When tetragonal ordered Hf₀.₇₅Zr₀.₂₅O₂ (No. 115) (+2% (100) biaxial strain) is calculated with GGA-PBE, the calculated band gap is 4.30 eV.

When orthorhombic ScVSi₂ (No. 51) (P = 5 GPa) is calculated with GGA-PBE, the longest distance from V to its first shell of neighbours is 2.588 Å and the change in volume is -3.919 %.

When nordenskiöldine (CaB₂SnO₆) (P = 16 GPa) is calculated with GGA-PBE, the electron effective mass is 0.77 electron masses.

As measured, Ga0.5Al1.5O3 (alloy, R-3c) has a band gap of 7.88 eV (film, XPS energy-loss onset). We ran PBE+D3 on rhombohedral ordered Ga₀.₅Al₁.₅O₃ (No. 146) and found that its calculated band gap is 4.52 eV.

We ran PET-OMat-S (machine-learned potential) on hexagonal TiOsP (No. 189) (-2% (101̄0) biaxial strain) and found that its volume is 13.7 Å³ per atom.

When AlB2-type hafnium diboride (No. 191) is calculated with SCAN, the density of states within about 0.2 eV of the Fermi level is 0.096 states/eV per atom.

When hexagonal ordered MnSn₀.₅Si₀.₅ (No. 187) is calculated with LDA (remark: doubtful: it includes the strain energy of another functional's geometry), the formation energy is -0.04 eV per atom.

We ran GGA-PBE on hexagonal NbSiC₂ (No. 186) and found that its volume is 12.4 Å³ per atom.